Computed values

WSeTe, isolated sheet, under an in-plane biaxial strain of +3% by PET-OMat-S (machine-learned potential) -> lowest zone-centre optic mode frequency (negative when imaginary) 134.0 cm-1
PbGeSi₁₄ [P-42m, tetragonal] by PET-OMAD-S (machine-learned potential) (remark: without LO-TO splitting) -> ω_max(Γ) 486 cm-1
Nb [Im-3m] by r2SCAN -> average volume per atom 18 Å^3/atom [measured: volume = 18.07 Å³/atom (diffraction)]
tantalum carbide [P6₃mc, hexagonal] by PBEsol -> average volume per atom 14 Å^3/atom [measured: TaC (Fm-3m): volume = 11.04 Å³/atom (diffraction)]
In4GaSb5 [R3m] by LDA (remark: doubtful) -> density of states N(E) averaged over approximately E_F ± 0.2 eV 0.035 states/eV per atom
monoclinic yttrium oxide [C2/m, monoclinic] by HSE06 -> calculated band gap 5.7 eV [measured: Y2O3 (cubic, Ia-3): band gap = 5.6 eV]
T-lanthanum cuprate [I4/mmm, tetragonal], +3.6% (110) biaxial strain, out-of-plane dimension fixed by PBE -> density of states N(E) averaged over approximately E_F ± 0.2 eV 0.174 states/eV per atom, strain energy 33.62 meV per atom, half-trace of the in-plane stress tensor (compression negative) 10.06 GPa
SnPtSe₄, isolated sheet, uniaxial strain of +2.4% in the sheet plane, transverse to the shortest primitive vector, no Poisson relaxation by PBE -> strain energy 4.903 meV per atom, uniaxial stress as force per unit width (positive for tension) 1.555 N/m